First-principles data

Formula & Symmetry & System & Theory & Remark & Result & experiment \\
\hline
CaLaAgGa & F-43m & on the lattice of CaLaCuGa & GGA-PBEsol & - & lowest optical phonon at the zone centre (negative if imaginary) 85.10 cm⁻¹ & - \\
vanadium antimonide (V3Sb) & Pm-3n & lattice fixed to that of V3Ge & HSE & - & lowest optical phonon at the zone centre (negative if imaginary) 129.8 cm⁻¹ & - \\
Bi4SSeTe4 & Pm & - & BEEF-vdW & - & hole mass (harmonic mean over directions) 0.515 m_e & - \\
Ca3SSe2 & P-3m1 & - & optPBE-vdW & - & elastic constant C13 32.38 GPa; elastic constant C33 90.81 GPa; elastic constant C44 42.06 GPa; Poisson's ratio (Hill average) 0.220; longitudinal speed of sound in a polycrystal 5.436 km/s; transverse speed of sound in a polycrystal 3.258 km/s & - \\
CdGaSbS & R3m & -2.4% biaxial strain parallel to (11-20) & LDA & - & energy relative to the unstrained cell 11.38 meV/atom; mean in-plane stress, positive in tension -2.841 GPa & - \\
TaSi3Ge4 & Pm & - & GGA-PBEsol & - & formation energy 0.39 eV/atom & - \\
cobalt palladium silicide (CoPdSi) & F-43m & lattice fixed to that of IrPdSi & HSE & - & density of states within about 0.2 eV of the Fermi level 0.435 states/eV per atom; spin polarisation near the Fermi level -11.47 %; largest spin moment on one atom 1.778 μB & - \\
Mg2SiO4 & P-3m1 & +1.5% biaxial strain in the (0001) plane & GGA-PBEsol & without LO-TO splitting & highest zone-center phonon frequency 957 cm-1 & unstrained Mg2SiO4 (Fd-3m): highest zone-centre phonon = 834 cm⁻¹ (Raman) \\
Zn3NCl2I & Pm & - & MACE-MPA-0+D3(BJ) (machine-learned potential) & without LO-TO splitting & highest zone-center phonon frequency 541 cm-1 & - \\
cadmium zinc selenide (CdZn3Se4) & Pm & - & r²SCAN & - & lowest optical phonon at the zone centre (negative if imaginary) 39.99 cm⁻¹; mean electronic relative permittivity 6.359; long-wavelength refractive index (mean over directions) 2.522 & - \\
intermetallic MnCo & Pmma & - & r²SCAN & - & longest distance from Mn to its first shell of neighbours 2.463 Å & - \\
Zr2AgIn & Cmmm & - & GGA-PBEsol & - & density of states within about 0.4 eV of the Fermi level 0.778 states/eV per atom; highest zone-centre vibration of the computed cell 187.9 cm⁻¹ & - \\